Ba3As2P4N8O6 (P-1), -2.4% uniaxial strain along [001]; DFT (PBEsol); V/N: 13.4 A^3/atom
HfTaSi (P4/nmm); rev-vdW-DF2; V/N: 17.8 A^3/atom
In₂GaAsBi₂ (I-4m2); r²SCAN+SOC; V/N: 33.1 A^3/atom
Cs₂MoOBr₅ (I4mm), biaxially strained by -1.5% in the (001) plane; AM05; V/N: 34.0 A^3/atom
LaCuAuAg (R3m); SevenNet-l3i5 (machine-learned potential); V/N: 21.9 A^3/atom
LiAgZnBr₄ (I-4); DFT (r2SCAN); V/N: 28.5 A^3/atom
NaICl₂ (C2/c), biaxially strained by +2% in the (001) plane; MACE-MPA-0 (machine-learned potential); V/N: 34.2 A^3/atom
LiO (P4₂/mnm), external pressure of 3 GPa; MACE-MPA-0 (machine-learned potential); V/N: 9.7 A^3/atom; vs experiment: LiO (P63/mmc) at ambient pressure: volume = 8.47 Å³/atom (diffraction)
Hf₂PtSe₃STe₂ (Cm); PET-OMat-S+D3(BJ) (machine-learned potential); V/N: 24.0 A^3/atom
SrCa₃Pt₄Ga₂ (C2); BEEF-vdW; V/N: 22.7 A^3/atom
Al₃BP₃As (Pmm2); GFN1-xTB (tight binding); V/N: 18.9 A^3/atom
BaSrCrTaO₆ (F-43m), external pressure of 8 GPa; HSE12 (remark: not the ground state); V/N: 12.1 A^3/atom